## ilmenite sodium niobate
HSE06+D3 results
volume: 12.3 Å³ per atom
experimental value: volume = 12.83 Å³/atom (diffraction)

## Ca3MgTe4 in I4/mmm
DFT (r2SCAN) results
density: 4.37 g/cm³
energy above competing phases: 45 meV/atom
cohesive energy: 3.79 eV/atom

## Sc6AsS3 in P21/m
DFT (r2SCAN) results
elongation of the equilibrium shape: 1
flatness of the equilibrium shape: 1.01
share of the equilibrium shape on its main form of face: 20 %
mean surface energy of the equilibrium shape: 1.01 J/m²
formation energy of a 5 nm particle: -1.408 eV per atom
sphericity of the equilibrium shape: 0.92

## ZrGeTe in P4/nmm
r2SCAN+rVV10 results
density: 7.42 g/cm³
energy above competing phases: -48 meV/atom
cohesive energy: 5.07 eV/atom
states at Fermi level: 0.15 per eV per atom
experimental value: density = 7.66 g/cm³ (tetragonal, X-ray density)